Simulation summary

formula; symmetry; system; expt.; functional; remark; result
WSSe; -; sheet, -0.8% biaxial strain in its plane; -; Stillinger-Weber (force field); -; "strain-induced change in total energy 1.812 meV per atom; average in-plane stress (tensile positive) -1.247 N/m"
Mg4GeSiO8; F-43m, no. 216; -; -; PBEsol+U; -; harmonic mean of the directional hole effective masses 2.089 m₀
ScTaSbP; P-6m2, no. 187; +2.4% strain along [1-100], no Poisson relaxation; -; PBEsol; -; "electronic DOS in a window of about ±0.2 eV centered on the Fermi energy 0.402 states/eV per atom; strain-induced change in total energy 5.332 meV per atom; uniaxial stress σ (positive in tension) 3.768 GPa"
Li2O; Pn-3m, no. 224; -; -; PBE+D3(BJ); doubtful: the cell is unstable against strain in DFT; "elastic stiffness coefficient c11 45.63 GPa; elastic stiffness coefficient c12 58.71 GPa; elastic stiffness coefficient c44 32.79 GPa"
La2Co2I; P-6m2, no. 187; -; -; PBE; -; lowest optical phonon frequency at Γ (imaginary shown as negative) 47.80 cm⁻¹
CuNbO3; R-3, no. 148; -; CuNbO3 (C2/m): smallest direct gap = 2.09 eV (powder, diffuse reflectance); r²SCAN; -; computed Eg^dir 1.469 eV
Ga3NO3; P63/m, no. 176; biaxial ε∥ = +1.2%, (10-10) plane; -; PET-MAD-S 1.6 (machine-learned potential); -; "strain-induced change in total energy 2.469 meV per atom; average in-plane normal stress (+ tensile, − compressive) 2.545 GPa"
Ti2CoSi; F-43m; -1% biaxial strain in the (001) plane; -; PBE; -; "maximum atom-resolved spin moment 1.161 Bohr magnetons; strain-induced change in total energy 2.489 meV per atom; average in-plane normal stress (+ tensile, − compressive) -2.330 GPa"
Zn2GeS3; P3m1; -; -; HSE06@PBE; -; computed Eg^dir 2.137 eV
Cs2AgBiBr6; Fm-3m; -; band gap = 2.22 eV (cubic double perovskite, powder, UV-Vis absorption); SCAN; -; computed bandgap energy 1.42 eV
YSc4InN6; P4mm, no. 99; -; -; MACE-MPA-0 (machine-learned potential); -; E_form -1.51 eV per atom
ordered Hg0.5Zn0.5Se; P3m1, no. 156; biaxial ε∥ = +1.6%, (0001) plane; -; r²SCAN; -; strain perpendicular to the (0001) plane -1.198 %
Hf2Zr2C3N; R3m, no. 160; -0.75% uniaxial deformation along [0001]; -; PBE; -; "a-axis length 3.299 Å; lattice parameter c 31.97 Å; density 9.747 g/cm3; average nearest-neighbor distance 2.295 Å; minimum first-shell coordination distance d_min of Zr 2.283 Å; longest Zr bond length in the first coordination shell 2.367 Å"
Zr4GeSb7; Pm, no. 6; biaxial ε∥ = -0.8%, (001) plane; -; r²SCAN; -; computed bandgap energy 0.00 eV
RbLuAg8Sb4; C2/m, no. 12; -; -; PBE; -; "a-axis length 17.29 Å; length of lattice vector b 4.554 Å; lattice parameter c 8.714 Å; density 8.158 g/cm3; average nearest-neighbor distance 2.897 Å; β (conventional cell) 107.1 deg"
TiO2; P3121; -; TiO2 (rutile, P42/mnm): bulk modulus = 222 GPa (298 K); PBEsol; -; bulk modulus B0 35 GPa